{"compound": "zirconium cadmium antimonide ZrCd2Sb", "space_group": "I-4m2", "method": "DFT-r2SCAN", "Debye characteristic temperature from elastic data [K]": 259.3}
{"compound": "BaAg2ZnPb intermetallic", "space_group": "Imm2", "method": "PET-MAD-S 1.6 (machine-learned potential)", "B0 [GPa]": 44}
{"compound": "BaLa4Y4 intermetallic", "space_group": "I4/mmm", "method": "PET-OMat-S (machine-learned potential)", "B0 [GPa]": 25}
{"compound": "InGaB2As4", "space_group": "P1", "method": "GW (G₀W₀@HSE06)", "computed VBM–CBM gap [eV]": 0.86}
{"compound": "Cd4SnSTe2Se2", "space_group": "C2/m", "method": "DFT-HSE06", "computed VBM–CBM gap [eV]": 0.00}
{"compound": "Ca2GeF8", "space_group": "C2/m", "method": "DFT-r2SCAN", "computed smallest direct gap [eV]": 6.380}
{"compound": "SrPdIn3Ga intermetallic", "space_group": "Cm", "system": "-1% uniaxial strain along [010]", "method": "PET-OMAD-S (machine-learned potential)", "volume per atom [Å³/atom]": 22.8}
{"compound": "silver copper fluoride Ag2CuF4", "space_group": "Cmce", "system": "+1% biaxial strain in the (001) plane, other dimensions held", "method": "DFT-HSE06", "highest spin moment of any atom [Bohr magnetons]": 0.768}
{"compound": "Co2Ag", "space_group": "I4/mmm", "method": "EAM (force field)", "lowest Γ-point phonon frequency excluding acoustic modes (imaginary reported as negative) [cm⁻¹]": 124.0}
{"compound": "hafnium palladium antimonide HfPdSb", "space_group": "P-62m", "system": "-0.5% biaxial strain in the (0001) plane", "method": "DFT-r2SCAN", "volume per atom [Å³/atom]": 19.4}
{"compound": "barium vanadium oxide Ba3V2O7", "space_group": "I4/mmm", "system": "no spin", "method": "DFT (LDA)", "density of states N(E) averaged over approximately EF ± 0.4 eV [states/eV per atom]": 0.347}
{"compound": "Li3TaO4", "space_group": "Pmn21", "system": "at 5 GPa", "method": "PET-MAD-S 1.6 (machine-learned potential)", "volume per atom [Å³/atom]": 10.0, "observed": "Li3TaO4 (C2/c) at ambient pressure: volume 9.43 Å³/atom (293 K, diffraction)"}
{"compound": "scandium rhodium iridium germanide Sc3RhIr2Ge3", "space_group": "Amm2", "method": "DFT-PBEsol", "volume per atom [Å³/atom]": 16.1}
{"compound": "Cs2U2O7", "space_group": "C2/m", "system": "+1.5% biaxial strain in the (001) plane", "method": "vdW-DF2", "strain-induced change in total energy [meV per atom]": 4.617, "average in-plane normal stress (+ tensile, − compressive) [GPa]": 2.357}
{"compound": "TiSi3O8", "space_group": "P2/m", "system": "+1.5% biaxial strain in the (001) plane, other dimensions held", "method": "DFT-PBEsol", "hole effective mass (harmonic mean over directions) [m0]": 1.538, "strain-induced change in total energy [meV per atom]": 7.641, "average in-plane normal stress (+ tensile, − compressive) [GPa]": 9.558}
{"compound": "bct elemental tin", "space_group": "I4/mmm", "method": "DFT-PBEsol", "density of states N(E) averaged over approximately EF ± 0.2 eV [states/eV per atom]": 0.533, "mean magnitude of the group velocity on the Fermi surface [10⁵ m/s]": 15.29, "G_VRH [GPa]": 13.26, "Hill Young's modulus EH [GPa]": 36.89, "C11 [GPa]": 62.75, "C12 [GPa]": 49.36, "observed": "Sn (I41/amd): shear modulus 19 GPa (single crystal), Young's modulus 55 GPa (polycrystal, rolled)"}
{"compound": "titanium(IV) selenide", "space_group": "P63/mmc", "method": "TM", "density of states N(E) averaged over approximately EF ± 0.2 eV [states/eV per atom]": 0.349}
{"compound": "B4P3As", "space_group": "P3m1", "method": "DFT-PBEsol", "formation enthalpy [eV per atom]": -0.31}
{"compound": "In2HfBr2I4", "space_group": "C2/m", "system": "+3% biaxial strain in the (100) plane", "method": "HSE12s", "computed VBM–CBM gap [eV]": 2.81}
{"compound": "KAs4N3O6", "space_group": "P6/mmm", "method": "HSE06+D3(BJ)", "remark": "doubtful: it includes the strain energy of another functional's geometry", "formation enthalpy [eV per atom]": -0.95}
{"compound": "HfTa3W4 intermetallic", "space_group": "P4/mmm", "method": "SG4", "computed VBM–CBM gap [eV]": 0.00}
{"compound": "scandium gallium aluminum nitride Sc2GaAlN4", "space_group": "I-4", "system": "+3% uniaxial strain along [110], other dimensions held", "method": "DFT-PBEsol", "lowest Γ-point phonon frequency excluding acoustic modes (imaginary reported as negative) [cm⁻¹]": 220.1, "average high-frequency dielectric constant": 6.289, "mean long-wavelength refractive index": 2.508}
{"compound": "Ga2AlB2As5", "space_group": "P1", "method": "DFT-r2SCAN", "hole effective mass (harmonic mean over directions) [m0]": 0.205, "E_rel (reference: Cm ordering, 42% unlike pairs) [meV per atom]": -2.669}
{"compound": "Na4Li4HfZrO8", "space_group": "P-1", "method": "LAK", "electron effective mass [m0]": 0.65}